Computed values

Ag2TeBr6 (R-3) / TM (remark: doubtful: it includes the strain energy of another functional's geometry) / formation energy: -0.5 eV per atom
Ag4SnBi (F-43m) / DFT-PBEsol / formation energy: 0.0 eV per atom
monoclinic BaBiO3 (C2/m, #12), -3% [001] uniaxial strain / WC / volume: 17 Å³ per atom; vs measured: unstrained BaBiO3 (C2/m): volume = 16.35 Å³/atom (diffraction)
ordered Ge0.75Si0.25 (P21/m, #11) / DFT-PBEsol / volume: 22 Å³ per atom
Cu2CdSiS4 (Pmn21) / PET-OMat-S (machine-learned potential) / volume: 20 Å³ per atom; vs measured: volume = 19.24 Å³/atom (diffraction)
Mo3 V2 (P4/mmm, #123) / SevenNet-l3i5 (machine-learned potential) / formation energy: -0.1 eV per atom
Cu2 Mn1 S4 Zr1 (Fmm2, #42) / DFT (r2SCAN) / bulk modulus: 74 GPa
Au1 Ga1 S2 (I-42d, #122) / vdW-DF2 / calculated band gap: 0.0 eV
ordered Ga2.5Al0.5BN4 (P3m1, #156), at 6 gigapascals / hybrid DFT (HSE06) / change in volume: -2.538 %
CS2 (Pa-3), +1.6% biaxial strain in the (001) plane / DFT (LDA) / calculated band gap: 3.3 eV
Al7 As1 P2 Sb4 (R3m, #160) / DFT (r2SCAN) / volume: 26 Å³ per atom
Cu4 Li1 Ni7 (Pmm2, #25) / hybrid DFT (HSE06) / magnetic moment: 0.4 μB per atom